- Hf2ZrNi4Sb4 (space group I-42m): HSE theoretical width of the largest electronic gap close to E_F 0.868 eV, theoretical occupied-unoccupied gap 0.868 eV
- CaWO4 (calcium tungsten oxide) (space group P2/c), Sr_Ca, 1 in 4: DD-RSH-CAM theoretical width of the largest electronic gap close to E_F 6.449 eV, theoretical occupied-unoccupied gap 6.449 eV
- KMnSbCl6 (space group P312), neutral Cu_i, 27-atom cell: HSE (remark: doubtful) theoretical width of the largest electronic gap close to E_F 1.680 eV
- KSr2InBr6 (space group R3), neutral V_Sr (site 1 of 2), 30-atom cell: GGA-PBEsol theoretical width of the largest electronic gap close to E_F 1.823 eV, theoretical occupied-unoccupied gap 1.823 eV
- Ga5Al3Sb8 (space group Cmm2), Si_Sb (next to 3 Al and 1 Ga), 1 in 16: HSE theoretical width of the largest electronic gap close to E_F 0.995 eV, theoretical occupied-unoccupied gap 0.000 eV
- hexagonal dilithium peroxide, Cu_Li (site 2 of 2), 2.78% Cu: GGA-PBEsol theoretical width of the largest electronic gap close to E_F 1.411 eV, theoretical occupied-unoccupied gap 0.000 eV; vs experiment: undoped LiO (P63/mmc): optical gap = 3.0 eV (powder, 295 K, UV/Vis diffuse reflectance)
- NiTeO4 (space group Imma), neutral Li_i, 24-atom cell: TASK (remark: not the ground state; doubtful: the moment doesn't fit the electron count, so bands are partly filled on this k-mesh) theoretical width of the largest electronic gap close to E_F 1.012 eV, theoretical occupied-unoccupied gap 0.000 eV
- In2Al3As4Sb (space group I-4m2): OFR2 theoretical width of the largest electronic gap close to E_F 0.826 eV, theoretical occupied-unoccupied gap 0.826 eV
- Sc2CoSnO6 (space group R3): HSE theoretical width of the largest electronic gap close to E_F 3.977 eV, theoretical occupied-unoccupied gap 3.977 eV, maximum spin magnetic moment on a single atom 2.688 μ_B
- BaCaS2 (space group P63/mmc), Na_Ca, 1 in 8: rev-vdW-DF2 theoretical width of the largest electronic gap close to E_F 2.060 eV, theoretical occupied-unoccupied gap 0.000 eV
- SrSc2O4 (strontium scandate) (space group Cmcm), Lu_Sc, 1 in 12: GGA-PBEsol theoretical width of the largest electronic gap close to E_F 2.696 eV, theoretical occupied-unoccupied gap 2.696 eV
- GaAl3P3Sb (space group P3m1), In_Ga, 1 in 4: r²SCAN theoretical width of the largest electronic gap close to E_F 0.323 eV, theoretical occupied-unoccupied gap 0.323 eV
- Sb3AsS6, neutral S vacancy (site 5 of 6) in a sheet, 40-atom cell: HSE theoretical width of the largest electronic gap close to E_F 1.283 eV, theoretical occupied-unoccupied gap 1.283 eV
- LaCu2InO4 (space group P-3m1): PBEsol+D3(BJ) theoretical width of the largest electronic gap close to E_F 0.343 eV, theoretical occupied-unoccupied gap 0.343 eV
- CaFAt, Na_Ca in a sheet, 1 in 8: HISS theoretical width of the largest electronic gap close to E_F 4.194 eV, theoretical occupied-unoccupied gap 0.000 eV
- AuO (space group P21/c): PBE0 theoretical width of the largest electronic gap close to E_F 1.598 eV, theoretical occupied-unoccupied gap 1.598 eV